- V3Re3OsSi (R-3m): DFT (PBEsol) ΔHf -0.34 eV per atom
- Cd2Rb (No. 74): DFT (LDA) ΔHf -0.02 eV per atom
- CF4LuMgN2Na (No. 62): DFT (r2SCAN) ΔHf -2.60 eV per atom
- S3Tm2 (No. 62): DFT (r2SCAN) ΔHf -2.37 eV per atom
- AlAsHK (No. 156): DFT (r2SCAN) ΔHf -0.60 eV per atom
- Nd3O7Ta (No. 20): DFT (PBEsol) ΔHf -3.34 eV per atom
- AsKSe2 (No. 15): r2SCAN+rVV10 ΔHf -0.68 eV per atom
- BeH2S2 (No. 43): DFT (r2SCAN) ΔHf -0.57 eV per atom
- FH4Li5 (No. 160): DFT (r2SCAN) ΔHf -0.97 eV per atom
- MoNbO6Rb (No. 5), nonmagnetic calculation: DFT (r2SCAN) ΔHf -2.50 eV per atom
- cubic Br6K2Pt (No. 225): rev-vdW-DF2 ΔHf -1.01 eV per atom [measured: formation enthalpy = -1033.4 kJ/mol (single crystal, 298 K)]
- layered perovskite O4Sr2Ti: DFT (r2SCAN) ΔHf -3.35 eV per atom [measured: formation enthalpy = -2288 kJ/mol, or -3.387 eV/atom (298 K, Kubaschewski's thermochemical tables)]
- AgPt3Sb3Zr2 (No. 44): r2SCAN+rVV10 ΔHf -0.82 eV per atom
- CdLaSe3Tl (No. 160): DFT (r2SCAN) ΔHf -1.34 eV per atom
- KLiAl2Sb2 (P3m1): DFT (r2SCAN) ΔHf -0.44 eV per atom
- Ge2Ni2Sr (No. 139): DFT (PBEsol) ΔHf -0.55 eV per atom
- Cd2SeBr2 (P3m1): HSE06+D3 ΔHf -0.75 eV per atom
- GaH4Li (No. 121): r2SCAN+rVV10 ΔHf -0.13 eV per atom
- CaH6MoZr (No. 216), nonmagnetic calculation: DFT (r2SCAN) ΔHf -0.40 eV per atom
- KSrPS4 (Pnma): r2SCAN+rVV10 ΔHf -1.37 eV per atom
- AgBiRa2 (No. 225): DFT (r2SCAN) ΔHf -0.68 eV per atom
- La3Sb (Pm-3m): DFT (r2SCAN) ΔHf -0.72 eV per atom
- As2Mo (No. 12): DFT (r2SCAN) ΔHf -0.27 eV per atom
- Cl2I3K (No. 13): r2SCAN+rVV10 ΔHf -0.84 eV per atom